{"formula": "CsZn4P2As", "sg": "P4/mmm", "case": "on the lattice of CsCd4P2As", "xc": "r2SCAN meta-GGA", "density of states within about 0.2 eV of the Fermi energy [states/eV per atom]": 0.147}
{"formula": "RuNiCuAl3", "sg": "P4mm", "xc": "HSEsol", "V/N [Å3/atom]": 12.5}
{"formula": "HfCoGe2", "sg": "P4/nmm", "case": "(110) in-plane biaxial strain of +4.5%", "xc": "r2SCAN+rVV10", "density of states within about 0.2 eV of the Fermi energy [states/eV per atom]": 0.452, "E_strained − E_unstrained [meV/atom]": 55.54, "mean biaxial stress (tension positive) [GPa]": 11.67}
{"formula": "Ti2Rh", "sg": "I4/mmm", "case": "uniaxial strain ε = -3% along [001]", "xc": "r2SCAN meta-GGA", "V/N [Å3/atom]": 15.0}
{"formula": "rock-salt PbSe", "sg": "Fm-3m", "case": "+2.25% shear strain between [110] and [001]", "xc": "GW (G₀W₀@HSE06)", "calculated VBM–CBM gap [eV]": 0.78, "experiment": "unstrained PbSe (cubic, Fm-3m): band gap 0.27 eV (300 K)"}
{"formula": "Na3HF2", "sg": "P-3m1", "xc": "DFT (PBEsol)", "ΔE_f [eV per atom]": -1.88}
{"formula": "VNi2Zn", "sg": "P4/mmm", "xc": "DFT (PBEsol)", "Θ_D (elastic) [K]": 469.5}
{"formula": "Mo6CoCu", "sg": "Pm-3", "xc": "DFT (PBEsol)", "D_calc [g cm⁻³]": 10.20, "nearest-neighbor distance averaged over all atoms [angstrom]": 2.478, "a-axis lattice constant [angstrom]": 4.844, "mean distance d_avg of the 12 nearest atoms from the Co site [angstrom]": 2.703}
{"formula": "Sc4C3", "sg": "I-43d", "xc": "SCAN", "remark": "doubtful: it includes the strain energy of another functional's geometry", "ΔE_f [eV per atom]": -0.67}
{"formula": "Cd2AlPN4", "sg": "Pmn21", "xc": "DFT (PBEsol)", "remark": "doubtful", "static dielectric constant ε_0": 11.1}
{"formula": "CuAl2-type FeGe2", "case": "uniaxial strain ε = -2.4% along [001]", "xc": "DFT-LDA", "calculated VBM–CBM gap [eV]": 0.00, "experiment": "unstrained FeGe2 (I4/mcm): band gap 0 eV (metallic, no gap)"}
{"formula": "Al2Se5", "sg": "C2/m", "case": "uniaxial strain ε = -2% along [010]", "xc": "r2SCAN+rVV10", "E_strained − E_unstrained [meV/atom]": 3.097, "uniaxial stress (tension positive) [GPa]": -1.962}